hexagonal barium hydride by derived from the RPA on the volume (on r²SCAN's orbitals) → mass density ρ within the random phase approximation (RPA) 4.61 g/cm3; vs measured: BaH2 (C29, Pnma): density = 4.21 g/cm³
SrTaSO7 (C2/m) by r2SCAN → E_f -2.38 eV/atom
hexagonal ScAlCO (P6_3mc, no. 186) by r2SCAN → average volume per atom 11.6 Å³ per atom; vs measured: ScAlCO (R-3m): volume = 11.55 Å³/atom (293 K, diffraction)
orthorhombic AuSbO2 (Cmcm, no. 63) by r²SCAN+rVV10 → E_f -0.83 eV/atom
Li3MnNb3O7 (P3m1) by r²SCAN+U → E_f -2.54 eV/atom
cubic Sr3PbPoTe3 (Pm-3m, no. 221) by HSE06 with spin-orbit coupling → Eg,dir − Eg (HSE06+SOC) 0.42 eV, spin–orbit lowering of the HSE06 gap Eg 1.59 eV
rhombohedral Ni2FeRuO6 (R3, no. 146), (10-14) surface by r²SCAN+U (remark: may be polar) → surface energy σ 1.41 J m-2
NaScGaZr2N5 (P3m1) by the RPA on formation and cohesion (on r²SCAN's orbitals) → RPA cohesive energy 5.73 eV/atom
tetragonal FeCoIr2 (I-4m2, no. 119), (112) surface by r2SCAN → electron work function 5.15 eV
NiSi (Pmmn) by r2SCAN → net magnetization 0.00 Bohr magnetons per atom
orthorhombic LiYVO4 (Pmc2_1, no. 26) by derived from the RPA on the spins' coupling (on r²SCAN+U's orbitals) → RPA energy of the ferromagnetic state relative to the most stable antiparallel order 13 meV per magnetic atom
tetragonal InNbTe3 (P4/nmm, no. 129) by r²SCAN+rVV10 → D_calc 6.75 g/cm3, decomposition energy ΔEd (compound minus competing phases) 243 meV per atom, E_coh 3.65 eV/atom, density of states at the Fermi level 0.46 per eV per atom